Within r2SCAN+rVV10, potassium metathiosilicate (K$_2$SiS$_3$) in C2/m is found to have a density of 2.11 g/cc, a formation energy with respect to competing phases of -30 meV atom⁻¹ and an atomisation energy per atom of 3.96 eV per atom. Within hybrid DFT (HSE06), hafnium oxysulfide (HfOS) in P2$_1$3 is found to have a theoretical minimum vertical gap between the valence and conduction bands of 4.78 eV. GaZrTaO$_6$ in P4$_2$nm (ion: Mn4+) was studied in a hybrid's calculation of manganese's light (HSE06 ΔSCF on r2SCAN+U's structure, scaled to measurement), where its ²E → ⁴A₂ transition energy of Mn⁴⁺ equals 1.88 eV. Within hybrid DFT (HSE06), Li$_2$ZrMoO$_6$ in R3 is found to have a theoretical minimum vertical gap between the valence and conduction bands of 4.15 eV. the singly positively charged ClV defect in cubic SiC with ¹³C and ²⁹Si abundances of 0.8% and 7%, respectively, at a strain of (+2%, −2%, −2%) was studied in PBE (216 sites) and PyCCE, where its isotropic hyperfine coupling of ¹³C at C1 equals 42.3 MHz, its nuclear spin memories per defect equals 0.892, its Ramsey dephasing time equals 0.424 µs and its spin–spin relaxation time T$_2$ (Hahn echo) equals 1.08 ms. The (10$\bar{1}$2) surface plane of ZrCuGa in P6$_3$/mmc was studied in DFT (r2SCAN), where its surface energy σ equals 1.55 J m⁻². Ge1 Ni4 Sm1 in Cmmm, No. 65 was studied in DFT (r2SCAN), where its density equals 9.06 g/cc, its formation energy with respect to competing phases equals -24 meV atom⁻¹ and its DOS(E$_F$) equals 0.68 per eV per atom. KLaPtO$_4$ in P$\bar{4}$2$_1$m was studied in DFT (r2SCAN), where its density equals 6.97 g/cc, its formation energy with respect to competing phases equals 111 meV atom⁻¹, its atomisation energy per atom equals 5.03 eV per atom and its DOS(E$_F$) equals 0.08 per eV per atom.